{"compound": "β-Si3N4", "system": "at 10 GPa", "method": "r²SCAN", "remark": "without LO-TO splitting", "highest phonon wavenumber at q = 0 (without LO–TO splitting) [1/cm]": 1114, "lab value": "Si3N4 (P63/m) at ambient pressure: highest zone-centre phonon = 1047 cm⁻¹ (Raman)"}
{"compound": "InBN2", "space_group": "P-6m2", "method": "rVV10", "remark": "without LO-TO splitting", "highest phonon wavenumber at q = 0 (without LO–TO splitting) [1/cm]": 874}
{"compound": "Sn3CGe2", "space_group": "P3m1", "method": "PET-OMat-S (machine-learned potential)", "remark": "without LO-TO splitting", "highest phonon wavenumber at q = 0 (without LO–TO splitting) [1/cm]": 494}
{"compound": "K2HgTiTe4", "space_group": "I-42m", "system": "-4.5% biaxial strain in the (001) plane", "method": "PBE", "remark": "without LO-TO splitting", "highest phonon wavenumber at q = 0 (without LO–TO splitting) [1/cm]": 249}
{"compound": "Sc5In2N7", "space_group": "C2/m", "system": "C2/m order with 38% unlike pairs", "method": "PET-OMat-S (machine-learned potential)", "remark": "without LO-TO splitting", "highest phonon wavenumber at q = 0 (without LO–TO splitting) [1/cm]": 601}
{"compound": "Al2AsSb", "space_group": "R3m", "method": "SevenNet-l3i5 (machine-learned potential)", "remark": "without LO-TO splitting", "highest phonon wavenumber at q = 0 (without LO–TO splitting) [1/cm]": 327}
{"compound": "LiRuIn2", "space_group": "Fm-3m", "method": "PBE", "remark": "doubtful: the differences between the cells may be largely numerical noise or rounding; without LO-TO splitting", "highest phonon wavenumber at q = 0 (without LO–TO splitting) [1/cm]": 356}
{"compound": "AgW2O6", "space_group": "Fm-3m", "method": "PET-OMAD-S (machine-learned potential)", "remark": "without LO-TO splitting", "highest phonon wavenumber at q = 0 (without LO–TO splitting) [1/cm]": 964}
{"compound": "ordered HgS0.25Se0.75", "space_group": "P3m1", "method": "PET-OMat-S (machine-learned potential)", "remark": "without LO-TO splitting", "highest phonon wavenumber at q = 0 (without LO–TO splitting) [1/cm]": 228}
{"compound": "ordered Ge0.375Si0.625", "space_group": "Amm2", "system": "+2% biaxial strain in the (100) plane, other dimensions held", "method": "GFN1-xTB (tight binding)", "remark": "without LO-TO splitting", "highest phonon wavenumber at q = 0 (without LO–TO splitting) [1/cm]": 403}
{"compound": "Ba2Ge2Se3Te3", "space_group": "Cm", "method": "PET-OMat-S (machine-learned potential)", "remark": "without LO-TO splitting", "highest phonon wavenumber at q = 0 (without LO–TO splitting) [1/cm]": 228}
{"compound": "LiHgAs3O6", "space_group": "R3", "method": "PBEsol", "remark": "without LO-TO splitting", "highest phonon wavenumber at q = 0 (without LO–TO splitting) [1/cm]": 828}